Benchmark for NdMgPt (P-62m)

### Volume
| source | value | notes |
|---|---|---|
| experiment | 22.20 Å³/atom | diffraction |
| r2SCAN | 22.54 Å³/atom | calculated |